DFT results

γ-H$_4$NI by rVV10 → heat of formation -0.5 eV per atom [experimental value: H4NI (Fm-3m): formation enthalpy -201.4 kJ/mol (298 K)]
SrYNO [P4/mmm], on the lattice of CaYNO by HSE → calculated direct band gap 1.150 eV
TaNbGe$_2$Si$_2$ [C2/m] by GGA-PBEsol → wavenumber of the lowest-lying optical phonon at the Brillouin zone centre (negative if imaginary) 139.3 cm^-1, EPC constant λ 0.271, electron MFP at 300 K 12.90 nm
MgSnN2 [Cm], on the lattice of MgGeN2 by r2SCAN0 → calculated electronic band gap 3.3 eV [experimental value: unstrained MgSnN2 (alloy, Fm-3m): band gap 2.3 eV]
Nb3Ta2Mo [Amm2] by GGA-PBEsol → electronic density of states near the Fermi level (within about 0.2 eV) 1.154 states/eV per atom, G$_{VRH}$ 47.19 GPa, polycrystalline Young's modulus (Hill) 131.5 GPa, intraband plasma frequency ω$_p$ (isotropic average) 7.355 eV, bulk resistivity × MFP, directional mean 5.392 10⁻¹⁶ Ω m², Poisson's ratio (Voigt–Reuss–Hill average) 0.393
Cd$_5$S$_4$Se [R3m] by PBEsol+U → calculated electronic band gap 0.6 eV
HgZn$_7$S$_8$ [P3m1] by PET-MAD-S 1.6 (machine-learned potential) → G$_{VRH}$ 29.70 GPa, polycrystalline Young's modulus (Hill) 78.32 GPa, elastic modulus C$_{11}$ 111.8 GPa, elastic modulus C$_{12}$ 54.34 GPa, elastic modulus C$_{13}$ 44.81 GPa, elastic modulus C$_{33}$ 135.6 GPa
Rb$_2$Na$_2$HfTe$_4$ [C222] by HISS → calculated direct band gap 3.074 eV, harmonic mean of the directional hole effective masses 0.925 m_0